Within TM, Ca1 O2 Rh2 Sr1 [Pmmm] (2/2 superlattice) is found to have a density of states within about 0.4 eV of the Fermi level of 0.657 states/eV per atom. Within PBEsol, Ni2Au [P-3m1] is found to have a density of 13.43 g/cm³, a mean distance to the nearest neighbour of 2.490 Å, a lattice constant a of 2.688 Å, a lattice constant c of 6.208 Å and a mean distance from Au to its 12 nearest neighbours of 2.688 Å. Ir4GaSn2Pb [P-6m2] (1 + 1 superlattice) was studied in r2SCAN, where its formation energy equals -0.13 eV per atom. Within BEEF-vdW, Ru1 Si1 Te4 [Pca2<sub>1</sub>] (2/2 superlattice) is found to have a computed band gap of 0.00 eV. Pd1 Ru1 [P-3m1] (2/2 superlattice) was studied in PBEsol, where its density of states within about 0.4 eV of the Fermi level equals 1.124 states/eV per atom. Within WC, O1 Rb1 [Cmce] is found to have a formation energy of -1.26 eV per atom. Experiment gives Rb2O2 (Immm) a formation enthalpy of -472 kJ/mol (298 K). Within r2SCAN, MnAsTe2 [R-3m] (2 + 2 superlattice) is found to have a magnetic moment of 1.00 μB per atom. Within RPA@r2SCAN, NaAgCdSe2 [P3m1] is found to have a formation energy of -0.74 eV per atom. Within HISS, Hf2 N1 Ti1 [Cmmm] is found to have a volume of 16.3 Å³ per atom. Within HSE06+D3(BJ), 1T-tantalum disulfide is found to have a volume of 18.0 Å³ per atom. When TaS2 (Fmm2) is measured, the volume is 35.06 Å³/atom (diffraction). Au5 Cu5 Sn2 [P2<sub>1</sub>] (2/2 superlattice) was studied in HSE06, where its formation energy equals -0.05 eV per atom. cubic perovskite BaNbO<sub>3</sub> was studied in MACE-MPA-0 (machine-learned potential), where its volume equals 14.3 Å³ per atom. When it is measured, the volume is 13.18 Å³/atom (diffraction). Si4 Ta1 Ti1 [F222] (1/1 superlattice) was studied in PBEsol+DMFT, where its largest lasting moment of a d shell in the paramagnet equals 0.060 μB, its largest instantaneous moment of a d shell equals 1.626 μB and its mass enhancement of the quasiparticles equals 1.046. Within PBEsol, Ca1 Pt4 Sb4 Sr1 [P4mm] (1/1 superlattice) is found to have a formation energy of -0.74 eV per atom. Within PBEsol, Ag1 Cu1 S1 Se1 Sr2 Te4 Y2 [Cm] (2/2 superlattice) is found to have a computed band gap of 0.55 eV. Within HISS+SOC, Nb1 Ru3 [P6<sub>3</sub>/mmc] is found to have a computed band gap of 0.00 eV. When Nb1 Ru3 (phase not stated) is measured, the band gap is 0 eV (a metal, no gap).